Calculations on MgSiP2O8 [C2/m] with PET-OMAD-S (machine-learned potential) yield a cell volume per atom of 10.1 Å³/atom.
Calculations on Bi4Se4I3Cl [Cm, No. 8] with PET-MAD-S 1.6+D3(BJ) (machine-learned potential) yield a cell volume per atom of 33.4 Å³/atom.
Calculations on TlCdCl [P4/nmm, No. 129] with HSE12 yield a cell volume per atom of 31.3 Å³/atom.
With optB88-vdW, we obtain for Mg4K2Cs2SbAs3 [I4mm, No. 107] (+1.5% biaxial strain parallel to (001)) a cell volume per atom of 31.0 Å³/atom.
Calculations on Bi2Ba3 [P-3m1, No. 164] with SevenNet-0 (machine-learned potential) yield a cell volume per atom of 48.2 Å³/atom.
With HSE06, we obtain for CdHg2ZnS4 [Cm] (-1% uniaxial strain along [100]) a cell volume per atom of 24.1 Å³/atom.
With r2SCAN, we obtain for Mg3GeN [Pm-3m, No. 221] a cell volume per atom of 15.1 Å³/atom.
With PET-OMat-S (machine-learned potential), we obtain for indium(III) oxide [R-3, No. 148] a cell volume per atom of 14.1 Å³/atom. Experiment gives In2O3 (R-3c) a volume of 12.61 Å³/atom (diffraction).
Calculations on SnAu3CaGe [P-6m2, No. 187] with PBEsol yield a cell volume per atom of 21.5 Å³/atom.
Calculations on thallium hexafluoroantimonate [R-3, No. 148] with HSE06 yield a cell volume per atom of 18.1 Å³/atom.
Calculations on RuCoAl [Cmcm] with PBEsol yield a cell volume per atom of 12.5 Å³/atom.
With r2SCAN, we obtain for digallium triselenide [I41md, No. 109] a cell volume per atom of 28.2 Å³/atom. Experimentally, Ga2Se3 (Cc) has a volume of 24.56 Å³/atom (diffraction).
Calculations on AgRhMg4 [P4/mmm, No. 123] with r2SCAN yield a cell volume per atom of 18.0 Å³/atom.
Calculations on ZrNb2Mo3 [P4/mmm] with r2SCAN+SOC yield a cell volume per atom of 17.3 Å³/atom.
Calculations on Al3InP3As [P3m1, No. 156] with PET-OMat-S (machine-learned potential) yield a cell volume per atom of 22.8 Å³/atom.
With PBEsol, we obtain for GaY2Sc3N6 [P-6m2, No. 187] a cell volume per atom of 14.2 Å³/atom.